We ran hybrid DFT (HSE06) on LaLuO3 [P63/mmc] and found that its computed widest gap near the Fermi level is 4.725 eV and its computed gap between filled and empty levels is 4.725 eV. As measured, LaLuO3 (perovskite, Pnma) has an optical gap of 5.6 eV.

We ran DFT-PBEsol on a neutral Mg vacancy in MgMoO4 [Cmcm] (36-atom cell) and found that its computed widest gap near the Fermi level is 3.693 eV and its computed gap between filled and empty levels is 0.000 eV. As measured, undoped MgMoO4 (C2/m) has a band gap of 4.97 eV (single crystal, optical absorption edge).

When a freestanding sheet of In₂Ga₄Te₅Se is calculated with HSEsol, the computed widest gap near the Fermi level is 2.092 eV and the computed gap between filled and empty levels is 2.092 eV.

When a neutral K-on-Ag antisite in K2AgVS4 [C2/c] (32-atom cell) is calculated with hybrid DFT (HSE06), the computed widest gap near the Fermi level is 2.231 eV and the computed gap between filled and empty levels is 2.231 eV.

We ran hybrid DFT (HSE06) on a S-on-Te substitution (site 3 of 3) in rhombohedral MgTe [R3m] (site fraction 1/12) and found that its computed widest gap near the Fermi level is 3.068 eV and its computed gap between filled and empty levels is 3.068 eV. Measurements on undoped MgTe (F-43m) find a band gap of 3.5 eV (quoted in the Experimental column of Table 1).

When Au substituting for Pb in galena (PbS) [Fm-3m] (1 in 16) is calculated with MS1, the computed widest gap near the Fermi level is 0.660 eV and the computed gap between filled and empty levels is 0.000 eV. In the lab, undoped PbS (Fm-3m) shows a band gap of 0.41 eV (powder, diffuse reflectance).

We ran hybrid DFT (HSE06) on monoclinic Sc₄In₂AlN₇ [C2/m] and found that its computed widest gap near the Fermi level is 2.033 eV and its computed gap between filled and empty levels is 2.033 eV.

We ran hybrid DFT (HSE06) on a La-on-Ba substitution in cubic Ba₂OsInO₆ [Fm3̄m] (site fraction 1/8) (remark: not the ground state; doubtful) and found that its computed widest gap near the Fermi level is 1.168 eV.

We ran hybrid DFT (HSE06) on a N-on-S substitution (site 3 of 5) in triclinic Rb₄In₂S₅ [P1̄] (N doping level: 10%) and found that its computed widest gap near the Fermi level is 2.268 eV, its computed gap between filled and empty levels is 2.268 eV, its net spin moment of the cell is 1 μB and its largest spin moment on one atom is 0.782 μB.

When Cd2HgZnTe4 [Pm] is calculated with hybrid DFT (HSE06), the computed widest gap near the Fermi level is 1.139 eV and the computed gap between filled and empty levels is 1.139 eV.

We ran ωB97X on 4H-Ge [P63/mmc] and found that its computed widest gap near the Fermi level is 4.749 eV and its computed gap between filled and empty levels is 4.749 eV.

When an O-on-F substitution (site 2 of 5) in triclinic BaAgF₅ [P1̄] (site fraction 1/20) is calculated with DFT-PBEsol (remark: doubtful: the result may have an error that comes from the set-up or the analysis), the computed widest gap near the Fermi level is 0.471 eV.

We ran hybrid DFT (HSE06) on triclinic ordered Ga₀.₃₇₅Al₀.₆₂₅P₀.₅As₀.₅ [P1] and found that its computed widest gap near the Fermi level is 2.032 eV and its computed gap between filled and empty levels is 2.032 eV.

When neutral Pt on the La site in monoclinic La₂NiPtO₆ [C2/m] (calculated in a cell of 30 atoms) is calculated with r2SCAN+rVV10 (remark: not the ground state; doubtful), the computed widest gap near the Fermi level is 0.595 eV and the computed gap between filled and empty levels is 0.595 eV.

When stannite-type Cu₂HgGeS₄ is calculated with r2SCAN+D3(BJ)-ATM, the computed widest gap near the Fermi level is 0.343 eV and the computed gap between filled and empty levels is 0.343 eV. Experimentally, Cu2HgGeS4 (high-temperature orthorhombic, Pmn21) has a band gap of 1.6 eV.

When trigonal In₂AlPAs₂ [P3m1] is calculated with hybrid DFT (HSE06), the computed widest gap near the Fermi level is 1.172 eV and the computed gap between filled and empty levels is 1.172 eV.

When tetragonal AgGaS₂ is calculated with SCAN, the computed widest gap near the Fermi level is 1.455 eV and the computed gap between filled and empty levels is 1.455 eV. Experiment gives it a band gap of 2.56 eV.

We ran hybrid DFT (HSE06) on Co substituting for Ag in AgAlO2 [P63/mmc] (1 in 8) (remark: doubtful: the run may have ended in a false, metastable or unconverged electronic or spin state) and found that its computed widest gap near the Fermi level is 0.751 eV and its computed gap between filled and empty levels is 0.338 eV. In the lab, undoped AgAlO2 (orthorhombic β, Pna21) shows a band gap of 2.95 eV.

When a Rh-on-Pb substitution in tetragonal PbO [P4/nmm] (site fraction 1/16) is calculated with r2SCAN+rVV10, the computed widest gap near the Fermi level is 0.385 eV and the computed gap between filled and empty levels is 0.385 eV. Experiment gives undoped PbO (tetragonal, P4/nmm) a band gap of 1.9 eV (indirect).

When a Pb-on-Sn substitution in trigonal TlSnGaF₆ [P3] (site fraction 1/6) is calculated with hybrid DFT (HSE06), the computed widest gap near the Fermi level is 5.470 eV and the computed gap between filled and empty levels is 5.470 eV.

When a neutral Zr vacancy in rhombohedral Sc₂PbZrO₆ [R3] (calculated in a cell of 70 atoms) is calculated with DD-RSH-CAM, the computed widest gap near the Fermi level is 2.990 eV and the computed gap between filled and empty levels is 2.990 eV.

When an Ag-on-Cu substitution (site 2 of 2) in orthorhombic Cu₃TaSe₂Te₂ [Cmm2] (site fraction 1/12) is calculated with TASK, the computed widest gap near the Fermi level is 1.671 eV and the computed gap between filled and empty levels is 1.671 eV.

We ran hybrid DFT (HSE06) on a neutral H interstitial in Sr3Bi2 [R-3c] (30-atom cell) (remark: doubtful) and found that its computed widest gap near the Fermi level is 0.506 eV.

When spinel Ni₂GeO₄ is calculated with hybrid DFT (HSE06), the computed widest gap near the Fermi level is 3.789 eV, the computed gap between filled and empty levels is 3.789 eV and the largest spin moment on one atom is 1.740 μB. As measured, it has an ordered moment of 2.2 μB (cubic, for Ni, 4.2 K).

When cubic Cu₃N is calculated with HLE17, the computed widest gap near the Fermi level is 1.128 eV and the computed gap between filled and empty levels is 1.128 eV. When it is measured, the band gap is 1.75 eV.

When neutral Mg on the Cd site in monoclinic MgCdZnS₃ [Cm] (calculated in a cell of 36 atoms) is calculated with hybrid DFT (HSE06), the computed widest gap near the Fermi level is 3.247 eV and the computed gap between filled and empty levels is 3.247 eV.

When a freestanding sheet of Pt₃TeS₄Se is calculated with TASK, the computed widest gap near the Fermi level is 1.964 eV and the computed gap between filled and empty levels is 1.964 eV.

We ran optPBE-vdW on Sr substituting for La in LaF3 [P63/m] (1 in 12) and found that its computed widest gap near the Fermi level is 6.418 eV and its computed gap between filled and empty levels is 0.000 eV. Measurements on undoped LaF3 (P-3c1) find a band gap of 9.7 eV.

When a neutral Pb vacancy in monoclinic K₂CdPbO₄ [P2/m] (calculated in a cell of 32 atoms) is calculated with hybrid DFT (HSE06), the computed widest gap near the Fermi level is 1.357 eV, the computed gap between filled and empty levels is 0.496 eV, the net spin moment of the cell is 4 μB and the largest spin moment on one atom is 0.780 μB.

We ran optPBE-vdW on orthorhombic Hf₂TiGeO₈ [Cmmm] and found that its computed widest gap near the Fermi level is 1.715 eV and its computed gap between filled and empty levels is 1.715 eV.

We ran DFT-PBEsol on a Sb-on-As substitution (site 2 of 2) in orthorhombic ordered AlP₀.₅As₀.₅ [C222] (site fraction 1/18) and found that its computed widest gap near the Fermi level is 1.216 eV and its computed gap between filled and empty levels is 1.216 eV.

When a Br-on-Se substitution (site 2 of 4) in rhombohedral ordered Cd₀.₃₇₅Zn₀.₆₂₅Se₀.₅Te₀.₅ [R3m] (Br doping level: 8.33%) is calculated with DFT (r2SCAN) (remark: doubtful), the computed widest gap near the Fermi level is 0.223 eV.